Pd2MgLaGe2 (P-3m1)
functional: r2SCAN
remark: metallic, and in good metals electrons carry most of the heat
Wiedemann–Franz electronic thermal conductivity at room temperature: 14 W/m·K
Pugh ratio (K/G): 2.34
speed of sound (longitudinal): 4.62 km/s
v_t: 2.41 km/s
Debye-averaged speed of sound: 2.69 km/s
Debye temp.: 298 K
lower limit of lattice thermal conductivity: 0.72 W/m·K

Pd2CaAs2 (I4/mmm)
functional: r2SCAN
remark: metallic, and in good metals electrons carry most of the heat
Wiedemann–Franz electronic thermal conductivity at room temperature: 27 W/m·K
Pugh ratio (K/G): 3.22
speed of sound (longitudinal): 4.42 km/s
v_t: 2.07 km/s
Debye-averaged speed of sound: 2.33 km/s
Debye temp.: 261 K
lower limit of lattice thermal conductivity: 0.67 W/m·K
lab value: Debye temperature = 276 K (ThCr2Si2-type, collapsed tetragonal, single crystal, calorimetric, low-temperature heat capacity)

TaRh2Zn (I4/mmm)
functional: r2SCAN
remark: metallic, and in good metals electrons carry most of the heat
Wiedemann–Franz electronic thermal conductivity at room temperature: 55 W/m·K
Pugh ratio (K/G): 2.53
speed of sound (longitudinal): 5.30 km/s
v_t: 2.70 km/s
Debye-averaged speed of sound: 3.02 km/s
Debye temp.: 369 K
lower limit of lattice thermal conductivity: 1.0 W/m·K

RuNiLaP2 (I-4m2)
functional: r2SCAN
remark: metallic, and in good metals electrons carry most of the heat
Wiedemann–Franz electronic thermal conductivity at room temperature: 5.2 W/m·K
Pugh ratio (K/G): 2.78
speed of sound (longitudinal): 5.00 km/s
v_t: 2.47 km/s
Debye-averaged speed of sound: 2.77 km/s
Debye temp.: 320 K
lower limit of lattice thermal conductivity: 0.83 W/m·K

Sc5As4Se (I4/m)
functional: r2SCAN
remark: metallic, and in good metals electrons carry most of the heat
κ_e at room temperature (Wiedemann–Franz, PBEsol): 44 W/m·K
Pugh ratio (K/G): 1.45
speed of sound (longitudinal): 6.00 km/s
v_t: 3.59 km/s
Debye-averaged speed of sound: 3.98 km/s
Debye temp.: 433 K
lower limit of lattice thermal conductivity: 0.98 W/m·K

Zr2NS (P63/mmc)
functional: r2SCAN
remark: metallic, and in good metals electrons carry most of the heat
Wiedemann–Franz electronic thermal conductivity at room temperature: 26 W/m·K
Pugh ratio (K/G): 1.71
speed of sound (longitudinal): 7.07 km/s
v_t: 4.05 km/s
Debye-averaged speed of sound: 4.50 km/s
Debye temp.: 543 K
lower limit of lattice thermal conductivity: 1.4 W/m·K

NiMgSc (Cmcm)
functional: r2SCAN
remark: metallic, and in good metals electrons carry most of the heat
Wiedemann–Franz electronic thermal conductivity at room temperature: 32 W/m·K
Pugh ratio (K/G): 2.22
speed of sound (longitudinal): 5.18 km/s
v_t: 2.75 km/s
Debye-averaged speed of sound: 3.07 km/s
Debye temp.: 345 K
lower limit of lattice thermal conductivity: 0.85 W/m·K

SnAg3 (Pmm2)
functional: r2SCAN
remark: metallic, and in good metals electrons carry most of the heat
κ_e at room temperature (Wiedemann–Franz, PBEsol): 93 W/m·K
Pugh ratio (K/G): 3.83
speed of sound (longitudinal): 3.43 km/s
v_t: 1.51 km/s
Debye-averaged speed of sound: 1.71 km/s
Debye temp.: 190 K
lower limit of lattice thermal conductivity: 0.50 W/m·K

Ti3MgN (Pm-3m)
functional: r2SCAN
remark: metallic, and in good metals electrons carry most of the heat
Wiedemann–Franz electronic thermal conductivity at room temperature: 19 W/m·K
Pugh ratio (K/G): 1.74
speed of sound (longitudinal): 7.98 km/s
v_t: 4.55 km/s
Debye-averaged speed of sound: 5.06 km/s
Debye temp.: 616 K
lower limit of lattice thermal conductivity: 1.6 W/m·K

ZnY3 (P4/mmm)
functional: r2SCAN
remark: metallic, and in good metals electrons carry most of the heat
Wiedemann–Franz electronic thermal conductivity at room temperature: 7.7 W/m·K
Pugh ratio (K/G): 1.67
speed of sound (longitudinal): 4.07 km/s
v_t: 2.35 km/s
Debye-averaged speed of sound: 2.61 km/s
Debye temp.: 255 K
lower limit of lattice thermal conductivity: 0.53 W/m·K

Al6Fe5Mn (Cmmm)
functional: r2SCAN
remark: metallic, and in good metals electrons carry most of the heat
κ_e at room temperature (Wiedemann–Franz, PBEsol): 17 W/m·K
Pugh ratio (K/G): 1.95
speed of sound (longitudinal): 6.51 km/s
v_t: 3.59 km/s
Debye-averaged speed of sound: 4.00 km/s
Debye temp.: 507 K
lower limit of lattice thermal conductivity: 1.4 W/m·K

InSc (P4/mmm)
functional: r2SCAN
remark: metallic, and in good metals electrons carry most of the heat
Wiedemann–Franz electronic thermal conductivity at room temperature: 36 W/m·K
Pugh ratio (K/G): 1.83
speed of sound (longitudinal): 4.58 km/s
v_t: 2.57 km/s
Debye-averaged speed of sound: 2.86 km/s
Debye temp.: 303 K
lower limit of lattice thermal conductivity: 0.68 W/m·K

Au5La (F-43m)
functional: r2SCAN
remark: metallic, and in good metals electrons carry most of the heat
Wiedemann–Franz electronic thermal conductivity at room temperature: 10 W/m·K
Pugh ratio (K/G): 6.66
speed of sound (longitudinal): 3.09 km/s
v_t: 1.09 km/s
Debye-averaged speed of sound: 1.24 km/s
Debye temp.: 135 K
lower limit of lattice thermal conductivity: 0.39 W/m·K

Co4Sc5Si10 (P4/mbm)
functional: r2SCAN
remark: metallic, and in good metals electrons carry most of the heat
κ_e at room temperature (Wiedemann–Franz, PBEsol): 10 W/m·K
Pugh ratio (K/G): 1.75
speed of sound (longitudinal): 7.46 km/s
v_t: 4.24 km/s
Debye-averaged speed of sound: 4.72 km/s
Debye temp.: 573 K
lower limit of lattice thermal conductivity: 1.5 W/m·K

Hg4Pt (Im-3m)
functional: r2SCAN
remark: metallic, and in good metals electrons carry most of the heat
Wiedemann–Franz electronic thermal conductivity at room temperature: 35 W/m·K
Pugh ratio (K/G): 2.16
speed of sound (longitudinal): 3.04 km/s
v_t: 1.63 km/s
Debye-averaged speed of sound: 1.82 km/s
Debye temp.: 185 K
lower limit of lattice thermal conductivity: 0.41 W/m·K

Ag2CaSi2 (I4/mmm)
functional: r2SCAN
remark: metallic, and in good metals electrons carry most of the heat
Wiedemann–Franz electronic thermal conductivity at room temperature: 81 W/m·K
Pugh ratio (K/G): 1.90
speed of sound (longitudinal): 5.14 km/s
v_t: 2.86 km/s
Debye-averaged speed of sound: 3.18 km/s
Debye temp.: 355 K
lower limit of lattice thermal conductivity: 0.85 W/m·K